DFT results

GdOF (space group R-3m) / CHGNet 0.3.0+D3(BJ) (machine-learned potential) / atomic volume: 14 Å3/atom
CdHgS2 (space group P-4m2) / PET-OMat-S (machine-learned potential) / atomic volume: 27 Å3/atom
Cd3Mg3S5Se (space group P3m1) / r2SCAN / atomic volume: 25 Å3/atom
K<sub>2</sub>NiSn<sub>2</sub>O<sub>6</sub> (space group C222<sub>1</sub>, No. 20) / PBE+U / atomic volume: 19 Å3/atom
CaLu<sub>2</sub>ZrCu<sub>4</sub> (space group R-3m, No. 166), uniaxial strain ε = +0.75% along [0001] / MACE-MPA-0 (machine-learned potential) / atomic volume: 20 Å3/atom
zinc-blende SiGe / PBEsol / atomic volume: 21 Å3/atom
WS<sub>3</sub> (tungsten(VI) sulfide) (space group P4/nmm, No. 129) / PBE (remark: doubtful) / atomic volume: 32 Å3/atom
Cu2S (space group Pn-3m), +1.5% biaxial strain in the (001) plane / LDA / atomic volume: 19 Å3/atom [expt.: unstrained Cu2S (P43212): volume 15.02 Å³/atom (diffraction)]
MoSeS (space group P-3m1), +2.4% biaxial strain in the (0001) plane / PET-MAD-S 1.6+D3(BJ) (machine-learned potential) / atomic volume: 20 Å3/atom
NaNO2 (space group Imm2), +1.6% uniaxial strain along [001] / PBEsol / atomic volume: 13 Å3/atom [expt.: unstrained NaNO2 (Imm2): volume 13.83 Å³/atom (diffraction)]
Ge<sub>2</sub>SiC (space group P-6m2, No. 187) / GFN1-xTB (tight binding) / atomic volume: 24 Å3/atom
Al<sub>2</sub>Se<sub>2</sub>Te (space group R3m, No. 160) / PBE+D3(BJ) / atomic volume: 23 Å3/atom
rock-salt CsF (space group Fm-3m), +1.5% biaxial strain in the (001) plane / PET-MAD-S 1.6 (machine-learned potential) / atomic volume: 28 Å3/atom [expt.: unstrained CsF (Fm-3m): volume 27.11 Å³/atom (diffraction)]
LuYO<sub>3</sub> (space group P3m1, No. 156), +1% equibiaxial strain in (0001) / PBE / atomic volume: 14 Å3/atom
GeSb<sub>2</sub>Te<sub>4</sub> (GST-124) (space group I-4m2, No. 119) / PBE / atomic volume: 32 Å3/atom
LuHf<sub>2</sub>Zr (space group Pmm2, No. 25) / SevenNet-0 (machine-learned potential) / atomic volume: 24 Å3/atom